Computed values

Q: What does DFT (r2SCAN) give for wz-GaN:Mg,Si with 8.33% Mg and 8.33% Si as percentages of all cation sites (zero pressure, one Ga₄₀Mg₄Si₄N₄₈ SQS) (remark: not checked against measurements)?
A: The lattice parameter a is 3.176 angstrom and the lattice parameter c is 5.170 angstrom.

Q: What does DFT-LDA give for Ga-doped rutile TiO₂ with 2 Ga replacing Ti and 2 interstitial Li per 8 formula units (most stable ordering identified (C2), optimized at zero stress, undistorted rutile axes labeled so that a ≤ b) (remark: not checked against measurements; functionals give different forms of the rutile cell)?
A: The lattice parameter a is 4.561 angstrom, the b is 4.721 angstrom, the c is 2.893 angstrom, the V/f.u. is 31.15 Å³ and the maximum deviation of the cell angles from 90° is 0.2 °.

Task: estimate the r2SCAN+rVV10 result for Sc-doped polar orthorhombic HfO₂ (Pca2₁) with Sc on 6.25% of cation sites and charge-compensating vacancies on 1.56% of O sites (film orientation (001), +3% biaxial strain, Hf₃₀Sc₂O₆₃ simulation cell, one quasi-random structure) (remark: not checked against measurements).
Answer: lattice parameter a 5.381 angstrom, lattice parameter b 5.169 angstrom and lattice parameter c 4.975 angstrom

Q: What does DFT-LDA give for perovskite CaTiO3 with 1 Y for Ti and 1 Ta for Ti in 8 formula units (lowest arrangement found, stress-free, space group P1, pseudocubic axes a ≤ b ≤ c) (remark: not checked against measurements)?
A: The lattice parameter a is 3.818 angstrom, the b is 3.819 angstrom, the c is 3.838 angstrom, the V/f.u. is 55.93 Å³, the average bond angle at the anions bridging octahedra is 149.7 ° and the maximum deviation of the cell angles from 90° is 1.6 °.

Q: What does r2SCAN+rVV10 give for anatase TiO2 with 1 Pb for Ti and 2 Ta for Ti in 8 formula units (lowest arrangement found, stress-free, space group P2, the ideal anatase cell's axes a ≤ b) (remark: not checked against measurements)?
A: The lattice parameter a is 3.803 angstrom, the b is 3.803 angstrom, the c is 10.823 angstrom, the V/f.u. is 39.12 Å³ and the maximum deviation of the cell angles from 90° is 1.3 °.

Measurements on Ta2Be (I4/mcm) find a = 5.99, c = 4.85 Å (CuAl2 type).
Task: estimate the RPBE result for Ta₂Be (I4/mcm).
Answer: lattice parameter a 6.0732 angstrom and c 4.9356 angstrom

Experimentally, LuRhIn (Pnma) has a = 6.903, b = 4.131, c = 8.482 Å (X-ray diffraction, on the paper's own axes).
Task: estimate the DFT (r2SCAN) result for LuRhIn (Pnma) (lattice parameters b < a < c).
Answer: lattice parameter a 6.879 angstrom, b 4.196 angstrom and c 8.428 angstrom

Q: What does DFT-LDA give for layered hexagonal GaN alloyed with Lu (50% of the cation sublattice), flat layers imposed (zero pressure, one Ga₂₄Lu₂₄N₄₈ SQS) (remark: not checked against measurements)?
A: The lattice parameter a is 3.582 angstrom and the lattice parameter c is 4.622 angstrom.

Q: What does DFT (PBEsol) give for Y-doped rutile TiO₂ with 2 Y replacing Ti and 1 O vacancy per 8 formula units (lowest-energy ordering found, stress-free Imm2 structure, ideal rutile setting with a ≤ b) (remark: not checked against measurements)?
A: The lattice parameter a is 4.757 angstrom, the b is 4.757 angstrom, the c is 3.126 angstrom, the V/f.u. is 35.16 Å³ and the maximum deviation of the cell angles from 90° is 6.3 °.

Q: What does DFT (r2SCAN) give for ZrO₂:(Y,F) in the polar Pca2₁ phase, 3.12% cation-site Y and 1.56% anion-site F (zero pressure, one Zr₃₁YO₆₃F SQS) (remark: not checked against measurements)?
A: The lattice parameter a is 5.294 angstrom, the lattice parameter b is 5.081 angstrom and the lattice parameter c is 5.110 angstrom.

Task: estimate the DFT-LDA result for rutile TiO2 ((111) film at -0.5% biaxial strain, space group C2/m, the ideal rutile cell's axes a ≤ b) (remark: not checked against measurements).
Answer: lattice parameter a 4.535 angstrom, b 4.535 angstrom, c 2.921 angstrom, V/f.u. 30.04 Å³ and maximum deviation of the cell angles from 90° 0.3 °

As measured, Al (Fm-3m) has a = 4.05 Å (99.5% purity).
Q: What does RPBE give for Al (Fm3̄m)?
A: The lattice parameter a is 4.062 angstrom.

Q: What does DFT (r2SCAN) give for Zr₅Sn₃B (P6₃/mcm)?
A: The lattice parameter a is 8.553 angstrom and the c is 5.828 angstrom.

In experiments on WIr (Pmma), a = 4.452, b = 2.76, c = 4.811 Å (diffraction, on the paper's own axes).
Q: What does DFT (r2SCAN) give for B19 WIr (Pmma) (axes b < a < c)?
A: The lattice parameter a is 4.457 angstrom, the b is 2.767 angstrom and the c is 4.827 angstrom.

Q: What does DFT-LDA give for an anatase cell of 12 TiO₂ units in which indium replaces 2 of the titanium atoms and 1 oxygen atom is missing (relaxed to zero stress, lowest-energy configuration sampled, SG P1, axes as in ideal anatase, a ≤ b) (remark: not checked against measurements)?
A: The lattice parameter a is 3.736 angstrom, the b is 3.806 angstrom, the c is 9.912 angstrom, the V/f.u. is 35.23 Å³ and the maximum deviation of the cell angles from 90° is 0.6 °.

Task: estimate the r2SCAN+rVV10 result for Ca-doped polar orthorhombic ZrO₂ (Pca2₁) with Ca on 3.12% of cation sites and charge-compensating vacancies on 1.56% of O sites (film orientation (001), -1% biaxial strain, Zr₃₁CaO₆₃ simulation cell, one quasi-random structure) (remark: not checked against measurements).
Answer: lattice parameter a 5.220 angstrom, lattice parameter b 5.014 angstrom and lattice parameter c 5.137 angstrom